{"compound": "rhombohedral Hf₅N₄", "space_group": "R-3m", "method": "r2SCAN", "volume [Å3/atom]": 12.9}
{"compound": "ThRhSb", "space_group": "F-43m", "method": "r2SCAN", "volume [Å3/atom]": 25.1}
{"compound": "rhombohedral Pd₆Al", "space_group": "R-3m", "method": "r2SCAN", "volume [Å3/atom]": 14.8}
{"compound": "tetragonal CdBe₄Te₅", "space_group": "I-4m2", "method": "HSE06+D3", "volume [Å3/atom]": 23.4}
{"compound": "Tb5ZnS4", "space_group": "I4/m", "method": "r2SCAN", "volume [Å3/atom]": 22.0}
{"compound": "monoclinic SrP₂", "space_group": "P2₁/c", "method": "HSE06", "volume [Å3/atom]": 24.4}
{"compound": "orthorhombic RuNbO₄", "space_group": "Cmmm", "method": "r2SCAN", "volume [Å3/atom]": 11.3}
{"compound": "CaTeO4", "space_group": "Pbcn", "method": "r2SCAN+rVV10", "volume [Å3/atom]": 13.6, "measured": "CaTeO4 (Pna21): volume = 16.87 Å³/atom (293 K, diffraction)"}
{"compound": "tetragonal sodium bismuth sulfide (NaBiS₂)", "space_group": "I4₁/amd", "method": "r2SCAN", "volume [Å3/atom]": 23.4}
{"compound": "tetragonal TbCoSi", "space_group": "P4/nmm", "method": "r2SCAN", "volume [Å3/atom]": 17.6}
{"compound": "Y5ThN4", "space_group": "C2/m", "method": "r2SCAN", "volume [Å3/atom]": 18.9}
{"compound": "monoclinic lanthanum copper oxytelluride (LaCuOTe)", "space_group": "P2₁/m", "system": "no spin", "method": "r2SCAN", "volume [Å3/atom]": 20.5}
{"compound": "trigonal ordered AuIn₀.₅Al₀.₅O₂", "space_group": "P-3m1", "method": "r2SCAN", "volume [Å3/atom]": 12.9}
{"compound": "monoclinic Nb₁₈Ga₁₁Sn", "space_group": "C2", "method": "r2SCAN", "volume [Å3/atom]": 17.0}
{"compound": "orthorhombic Pb₇Sn₈MoTe₁₆", "space_group": "Fmm2", "method": "r2SCAN+rVV10", "volume [Å3/atom]": 32.3}
{"compound": "tetragonal LiHfGe", "space_group": "P4/nmm", "method": "r2SCAN", "volume [Å3/atom]": 17.1}